Simulation summary

Compound & Space group & Case & Theory & Result & expt. \\
\hline
MgRhCuSn & F-43m & - & r2SCAN+rVV10 & width of the hyperbolic range of photon energy 0.00 eV; chroma C* 15; lightness L* 65; redness a* -4; yellowness b* -14; least plasma energy over polarisations 6.91 eV & - \\
GaOF & Pmn21, orthorhombic & - & HSE06 & calculated band gap 3.90 eV & - \\
AuLi3N4 & P-3m1, trigonal & - & PBE & net magnetic moment 0.00 μB per atom & - \\
LiCuAl & P-62m & - & PBE & formation energy -0.18 eV per atom & - \\
ordered Mg0.5Zn0.5O & Pna21, orthorhombic & - & r2SCAN & density 4.28 g/cm³; energy above competing phases 52 meV/atom; cohesive energy 4.47 eV/atom & - \\
SiPCl & P3m1, trigonal & - & r2SCAN+D4 & formation energy -0.70 eV per atom & - \\
Pd2RhScH2 & I-4m2, tetragonal & - & PBEsol & formation energy -0.61 eV per atom & - \\
CoLaGe & P4/nmm, tetragonal & - & PBEsol & volume 19.8 Å³ per atom & volume = 20.60 Å³/atom (diffraction) \\
Sn6HgBa4 & P-6m2, hexagonal & - & r2SCAN+rVV10 & lowest plasma frequency of any direction 0.87 eV; highest plasma frequency 2.58 eV; root-mean-square Fermi velocity 3.22 10⁵ m/s; resistivity times mean free path 62.6 10⁻¹⁶ Ω m²; resistivity times mean free path, along the best axis 27.0 10⁻¹⁶ Ω m²; resistivity times mean free path, along the worst axis 184.0 10⁻¹⁶ Ω m² & - \\
Pb3Sb2Te6 & C2/m, monoclinic & - & r2SCAN+rVV10 & calculated band gap 0.87 eV & - \\
BeK2Te2 & Ibam, orthorhombic & - & r2SCAN+rVV10 & density 3.52 g/cm³; energy above competing phases -59 meV/atom; cohesive energy 3.11 eV/atom & - \\
RuHfSi & P-62m, hexagonal & - & r2SCAN+rVV10 & calculated band gap 0.00 eV & - \\
NaH & P63/mmc & - & r2SCAN & calculated band gap 3.66 eV & - \\
HgCs2P4O12 & I-4, tetragonal & - & r2SCAN+rVV10 & density 4.34 g/cm³; energy above competing phases 45 meV/atom; cohesive energy 4.85 eV/atom & - \\
ScIrSb & F-43m & - & r2SCAN & formation energy -0.97 eV per atom & - \\
AlCu42Ni8Pa14 & P-6, hexagonal & - & r2SCAN & energy above competing phases 13 meV/atom; cohesive energy 4.65 eV/atom; states at Fermi level 0.61 per eV per atom & - \\
Bi2OS2 & P4/nmm, tetragonal & - & optB86b-vdW & net magnetic moment 0.00 μB per atom & - \\
NaScS2 & I41/amd & temperature: 300, bands: hse06, carriers: holes, doping: 19 & perturbation theory (r2SCAN) & electronic permittivity, as AMSET was given it 6.2 & - \\
Co4SrSi2P10 & Pnnm, orthorhombic & - & r2SCAN & volume 14.1 Å³ per atom & - \\
Mo2In7C & P-3m1 & - & r2SCAN & share of sunlight that a flat surface absorbs 19 %; plasmonic quality −ε1/ε2 at 633 nm 1.18; reflectance at 633 nm 83 %; transmittance of daylight through a film 10 nm thick 13 %; contrast of the reflectance between polarisations at 633 nm 7 points; mean ε2 of the transitions between bands from 800 to 2500 nm 103.4 & - \\
AuCs3Te2 & C2/c, monoclinic & - & r2SCAN+rVV10 & volume 46.7 Å³ per atom & - \\
AuAgBr4 & P-42c, tetragonal & - & r2SCAN+rVV10 & net magnetic moment 0.00 μB per atom & - \\
NaNbSeS & P3m1 & - & r2SCAN & formation energy -1.28 eV per atom & - \\
NaGeNbO5 & Cc, monoclinic & - & r2SCAN+rVV10 & volume 12.7 Å³ per atom & NaGeNbO5 (P21/c): volume = 12.87 Å³/atom (diffraction) \\